Calculated properties

compound & symmetry & system & theory & result & lab value \\
\hline
La2ScAlO6 & P2_1/c & (112)-oriented surface & r²SCAN & surface energy per unit area 1.3 J m⁻² & - \\
ordered CuGeAs0.5P1.5 & Pmn2_1 & start: r²SCAN & G0W0 from r2SCAN & hot-electron lifetime at 2 eV (G0W0) 16.2 fs; G0W0 electron inelastic mean free path at 2 eV 7.5 nm; inelastic lifetime τ of 2 eV holes in the G0W0 approximation 3.1 fs; inelastic scattering length of holes at 2 eV in the G0W0 approximation 0.9 nm; G0W0 electron inelastic mean free path at 5 eV 1.3 nm & - \\
Ca2Ru2O7 & Ima2 & - & r²SCAN & cell volume per atom 12 Å3/atom & - \\
LuTiN2 & R-3m & - & r²SCAN & middle principal plasma frequency normalised by the highest 0.95; integrated solar absorptance A_sol of an optically flat surface 50 %; luminous transmittance in daylight (10 nm film) 66 %; localized surface plasmon resonance quality factor −ε_1/ε_2 at 633 nm 0.00; power reflection coefficient at 633 nm 22 %; variation of reflectance R with polarisation at 633 nm 3 points & - \\
CuAu3Ga4Al4 & P-43m & - & r²SCAN & formation energy from the elements -0.3 eV atom⁻¹ & - \\
AgI & Fm-3m & - & HSE06 & formation energy from the elements -0.3 eV atom⁻¹ & AgI (phase not stated): formation enthalpy = -61.84 kJ/mol (298 K) \\
Ti2VMn5Co4Ge4 & P-42m & - & r²SCAN & modulus of rigidity (G) 110 GPa; Young's modulus 271 GPa & - \\
Zn2PtO3 & P-4m2 & - & HSE06 & calculated band-gap energy 0.3 eV & - \\
Hf4CN3 & P4/mmm & - & r²SCAN & modulus of rigidity (G) 183 GPa; Young's modulus 449 GPa & - \\
Y4BiTe3 & Pm-3m & (100)-oriented surface & PBEsol & surface energy per unit area 0.4 J m⁻² & - \\
FeCrO3 & R32 & - & r2SCAN+U & formation energy from the elements -2.0 eV atom⁻¹ & - \\
Te2Se & P2/c & temperature: 300 & r2SCAN+rVV10 & maximum directional lattice thermal conductivity at room temperature from the Boltzmann transport equation with r2SCAN 1.48 W/m·K; lattice contribution to the thermal conductivity at room temperature (directional average, single isotope per element, r2SCAN + BTE) 0.92 W/m·K; four-phonon contribution to the total scattering rate of heat-carrying phonons at room temperature (BTE, r2SCAN) 18.6 %; phonon mean-free-path at a normalised accumulated thermal conductivity of 0.5 at room temperature (Peierls–Boltzmann equation, r²SCAN) 8.0 nm; r2SCAN phonon thermal conductivity in the a direction at room temperature from Boltzmann transport theory 1.48 W/m·K; κ_ph(300 K) parallel to b from the Peierls–Boltzmann equation at the r²SCAN level 0.76 W/m·K & - \\
Sc2TiC3 & P-3m1 & (11-23)-oriented surface & r²SCAN & surface energy per unit area 0.7 J m⁻² & - \\
rutile MgF2 & - & - & first-order quasi-harmonic phonons in HSE06 (with r2SCAN's k-mesh correction) & minimum principal thermal expansivity at room temperature calculated with HSE06 9.6 10⁻⁶/K; magnitude of the HSE06 coefficient of thermal expansion along the axis of greatest expansion or contraction at room temperature 13.8 10⁻⁶/K & - \\
ScSb & F-43m & - & HSE06+D3 & calculated band-gap energy 2.0 eV & - \\
LiCaGa2 & Cmcm & - & r2SCAN+rVV10, for the best-conducting or the mean polarisation & E_pl of the lowest plasmon mode (best-conducting or average polarization) 12.46 eV & - \\
orthorhombic PdS2 & - & - & HSE06 & calculated band-gap energy 0.9 eV & band gap = 0.8 eV (powder, upper end of quoted experimental range 0.7-0.8 eV) \\
CrVO4-type VPO4 & - & - & r²SCAN & largest atomic magnetic moment 1.50 Bohr magnetons; J_s 0.00 T; E(lowest non-FM order) − E(FM) -32 meV per magnetic atom & ordered moment = 0.8 μB (for V, 2 K, neutron powder diffraction) \\
BaOs2Si2 & Fddd & (101)-oriented surface & r²SCAN & electron work function 3.8 eV & - \\
Sm6TaO12 & R-3 & - & r²SCAN & formation energy from the elements -3.6 eV atom⁻¹ & - \\
YTiO3 & P2_1 & - & r2SCAN+U & modulus of rigidity (G) 69 GPa; Young's modulus 179 GPa & - \\
CsI2Cl5 & P21/m & - & r2SCAN+rVV10 & modulus of rigidity (G) 5.3 GPa; Young's modulus 14 GPa & - \\
Y2BiTe4 & Imma & - & r2SCAN+rVV10 & variation of reflectance R with polarisation at 633 nm 33 points; imaginary part of the interband dielectric function averaged over 800–2500 nm 2.0; volume-normalized absorption cross-section of a small spherical particle in water, averaged over λ = 700–1350 nm 18.6 μm² per μm³; volume-normalized absorption cross-section of a small spherical particle in water, averaged over λ = 400–700 nm 15.9 μm² per μm³ & - \\
Sc5MoTcC7 & Amm2 & - & isotropic Eliashberg theory in r2SCAN & isotropic Eliashberg T_c (r2SCAN) 0.0 K & - \\